compound & space group & case & theory & remark & volume per atom [Å³ per atom] & lab value \\
\hline
AgAl & R-3m & - & DFT-PBEsol & - & 16.3 & volume = 17.18 Å³/atom (diffraction) \\
D022 TaAl3 & I4/mmm & - & SevenNet-l3i5 (machine-learned potential) & - & 16.0 & volume = 15.75 Å³/atom (293 K, diffraction) \\
Na4HI3 & Pm-3m & - & DFT (LDA) & - & 28.6 & - \\
rocksalt BrK & - & - & DFT (LDA) & - & 32.3 & volume = 35.69 Å³/atom (diffraction) \\
cubic K3Sb & Fm-3m & - & PET-OMAD-S (machine-learned potential) & - & 36.8 & volume = 38.29 Å³/atom (diffraction) \\
ScAlN2 & P3m1 & - & DFT-PBEsol & - & 12.3 & - \\
perovskite KMgF3 & Pm-3m & - & PET-MAD-S 1.6 (machine-learned potential) & - & 12.6 & volume = 12.67 Å³/atom (diffraction) \\
beta-cristobalite O2Si & I-42d & - & DFT-PBEsol & - & 15.1 & O2Si (P3221): volume = 12.58 Å³/atom (298 K, diffraction) \\
CHf2O & P-3m1 & - & DFT (r2SCAN) & - & 12.2 & - \\
RuO2 & P42/mnm & - & DFT-PBE & - & 10.6 & volume = 10.45 Å³/atom (diffraction) \\
hexagonal WC & P-6m2 & at 2.5 GPa & DFT-PBEsol & - & 10.2 & WC (P-6m2) at ambient pressure: volume = 10.38 Å³/atom (diffraction) \\
theta-Al2Cu & I4/mcm & - & PET-OMAD-S (machine-learned potential) & - & 14.5 & volume = 14.96 Å³/atom (diffraction) \\
chalcopyrite CuGaTe2 & - & - & DFT-PBEsol & - & 26.8 & - \\
B2NP & Cm & - & GFN1-xTB (tight binding) & - & 9.8 & - \\
B2 AlTi & - & - & EAM (force field) & - & 17.9 & - \\
Na4Mg3ZnAs4 & I-42m & - & DFT (LDA) & - & 21.0 & - \\
AgBr4Na3 & Pm-3m & - & DFT-PBEsol & - & 24.8 & - \\
rhombohedral BaO3Ti & - & - & rigid-ion Morse (force field) & doubtful & 12.8 & volume = 12.83 Å³/atom (diffraction) \\
InN2Zr & P4/mmm & (1,1) superlattice & DFT (LDA) & - & 12.3 & - \\
Ba2N & R-3m & at 0.5 GPa & DFT-PBEsol & - & 32.4 & Ba2N (R-3m) at ambient pressure: volume = 35.03 Å³/atom (293 K, diffraction) \\
ordered Mg0.5Zn0.5O & P3m1 & under biaxial strain of -1.5% in the (0001) plane & DFT (LDA) & - & 11.5 & - \\
zincblende GaSb & F-43m & at a pressure of 0.5 GPa & r²SCAN+SOC & - & 28.6 & - \\
KBiS2 & R-3m & - & PET-MAD-S 1.6 (machine-learned potential) & - & 27.4 & volume = 27.18 Å³/atom (293 K, diffraction) \\
Al2GaP3 & I-4m2 & - & PBEsol+D3(BJ) & - & 20.1 & - \\
zincblende SeZn & F-43m & at a pressure of 2 GPa & AM05 & - & 21.8 & SeZn (F-43m) at ambient pressure: volume = 22.76 Å³/atom (diffraction) \\
breithauptite (NiSb) & - & at a pressure of 5 GPa & DFT (LDA) & - & 16.0 & NiSb (P63/mmc) at ambient pressure: volume = 17.22 Å³/atom (diffraction) \\
AuPd2In & P-3m1 & - & PET-OMAD-S (machine-learned potential) & - & 16.7 & - \\
F6NaSb & Fm-3m & ε_[111] = +3%, uniaxial & PET-OMat-S (machine-learned potential) & - & 19.1 & unstrained F6NaSb (Fm-3m): volume = 17.13 Å³/atom (diffraction) \\
C & Fd-3m & - & DFT-PBE & - & 5.7 & volume = 5.67 Å³/atom (303 K, diffraction) \\
HfTiB4 & Pmmm & - & DFT-PBEsol & - & 9.1 & - \\
rocksalt AgCl & - & - & DFT (r2SCAN) & - & 21.3 & volume = 21.33 Å³/atom (diffraction) \\
CuPt & P-6m2 & - & DFT (r2SCAN) & - & 13.7 & - \\